First-principles data

Calculations on Mo2S2SeTe (space group P3m1) with rVV10 (remark: without LO-TO splitting) yield a highest zone-center phonon frequency of 361 cm-1. Measurements on unstrained In2S3 (tetragonal defect spinel, I41/amd) find a highest zone-centre phonon of 367 cm⁻¹ (Raman scattering). Calculations on In2S3 (space group R-3c) (+1% biaxial strain in the (10-10) plane, other dimensions held) with PET-MAD-S 1.6+D3(BJ) (machine-learned potential) (remark: without LO-TO splitting) yield a highest zone-center phonon frequency of 341 cm-1. Calculations on La4CuIn3 (space group Pmm2) (-1% uniaxial strain along [010]) with PET-OMat-S (machine-learned potential) (remark: without LO-TO splitting) yield a highest zone-center phonon frequency of 147 cm-1. With r²SCAN, we obtain for Pb3Ge5 (space group Amm2) (+0.75% biaxial strain in the (010) plane) (remark: without LO-TO splitting) a highest zone-center phonon frequency of 229 cm-1. Calculations on MgLa2ZrO6 (space group C2/m) with GGA-PBEsol (remark: without LO-TO splitting) yield a highest zone-center phonon frequency of 690 cm-1. Calculations on Sc2InAl2N5 (space group C2/m) (+2% biaxial strain in the (001) plane) with GGA-PBEsol (remark: without LO-TO splitting) yield a highest zone-center phonon frequency of 704 cm-1. Calculations on orthorhombic caesium lead bromide (-0.8% uniaxial strain along [001]) with GGA-PBEsol (remark: without LO-TO splitting) yield a highest zone-center phonon frequency of 146 cm-1. Calculations on In4GaN4Sb (space group R3m) with GGA-PBEsol (remark: without LO-TO splitting) yield a highest zone-center phonon frequency of 659 cm-1. With GGA-PBEsol, we obtain for CsCaP (space group P-62m) (remark: without LO-TO splitting) a highest zone-center phonon frequency of 257 cm-1. Calculations on Hg3CdS2Se2 (space group Cmm2) with LDA (remark: without LO-TO splitting) yield a highest zone-center phonon frequency of 272 cm-1. Calculations on RbMgBi (space group P4/nmm) (-2.25% biaxial strain in the (110) plane) with LDA (remark: without LO-TO splitting) yield a highest zone-center phonon frequency of 252 cm-1. With GGA-PBEsol, we obtain for PdAl4Si (space group P4/mmm) (remark: doubtful; without LO-TO splitting) a highest zone-center phonon frequency of 329 cm-1. Measurements on NiSi (Pnma) find a highest zone-centre phonon of 398 cm⁻¹ (film, Raman scattering at room temperature). Calculations on B20 NiSi (space group P213) (+2.4% uniaxial strain along [111]) with PET-OMat-S (machine-learned potential) (remark: without LO-TO splitting) yield a highest zone-center phonon frequency of 368 cm-1. With SevenNet-l3i5 (machine-learned potential), we obtain for Sn3InO (space group Pm-3m) (+1% biaxial strain in the (001) plane) (remark: without LO-TO splitting) a highest zone-center phonon frequency of 85 cm-1. With rVV10, we obtain for TaCu3 (space group Pm-3m) (remark: without LO-TO splitting) a highest zone-center phonon frequency of 172 cm-1. With GGA-PBEsol, we obtain for LiKSO4 (space group I-4) (remark: without LO-TO splitting) a highest zone-center phonon frequency of 1102 cm-1. Calculations on Sc2HfCu (space group P4/mmm) with BEEF-vdW (remark: without LO-TO splitting) yield a highest zone-center phonon frequency of 181 cm-1. Calculations on zinc zirconate (space group Pnma) with r2SCAN+D3(BJ)-ATM (remark: without LO-TO splitting) yield a highest zone-center phonon frequency of 732 cm-1. With r²SCAN, we obtain for ScAl5N6 (space group P-4m2) (+1.6% biaxial strain in the (110) plane) (remark: without LO-TO splitting) a highest zone-center phonon frequency of 850 cm-1. Calculations on Pb6SSe5 (space group C2/m) (+0.5% biaxial strain in the (100) plane) with PET-OMat-S (machine-learned potential) (remark: without LO-TO splitting) yield a highest zone-center phonon frequency of 158 cm-1. As measured, Nb2O5 (H, P2/m) has a highest zone-centre phonon of 995 cm⁻¹ (298 K). With PET-MAD-S 1.6+D3(BJ) (machine-learned potential), we obtain for diniobium pentoxide (space group Pmmn) (remark: without LO-TO splitting) a highest zone-center phonon frequency of 922 cm-1. With optPBE-vdW, we obtain for Li3Sb (space group Fm-3m) (+2.4% shear strain between [110] and [001]) (remark: without LO-TO splitting) a highest zone-center phonon frequency of 344 cm-1. With r²SCAN, we obtain for Sn3S (space group R-3c) (remark: without LO-TO splitting) a highest zone-center phonon frequency of 143 cm-1. Calculations on Be3Hg2ZnS6 (space group P3m1) (-1.2% biaxial strain in the (0001) plane) with PET-OMat-S (machine-learned potential) (remark: without LO-TO splitting) yield a highest zone-center phonon frequency of 621 cm-1. Calculations on dialuminum trisulfide (space group C2/m) with PET-OMat-S (machine-learned potential) (remark: without LO-TO splitting) yield a highest zone-center phonon frequency of 462 cm-1. Calculations on barium zirconium selenide (space group Pm-3m) with r²SCAN (remark: without LO-TO splitting) yield a highest zone-center phonon frequency of 210 cm-1. Calculations on NbSiAs (space group P4/nmm) (on the lattice of NbSiSb) with r²SCAN (remark: without LO-TO splitting) yield a highest zone-center phonon frequency of 330 cm-1. Calculations on indium thiobromide (space group P3m1) with rev-vdW-DF2 (remark: without LO-TO splitting) yield a highest zone-center phonon frequency of 269 cm-1. Calculations on Ta5Al (space group Cmmm) with EAM (force field) (remark: doubtful: it relaxed to a cell whose proportions differ from the given one's by over 8%; without LO-TO splitting) yield a highest zone-center phonon frequency of 259 cm-1. With r²SCAN, we obtain for MgPd3Ag2 (space group P-3m1) (remark: without LO-TO splitting) a highest zone-center phonon frequency of 244 cm-1. Calculations on Sr2CuO4 (space group I4/mmm) with GGA-PBEsol (remark: without LO-TO splitting) yield a highest zone-center phonon frequency of 561 cm-1. Calculations on Sn5Ge2Si3 (space group Imm2) with PET-MAD-S 1.6 (machine-learned potential) (remark: without LO-TO splitting) yield a highest zone-center phonon frequency of 408 cm-1.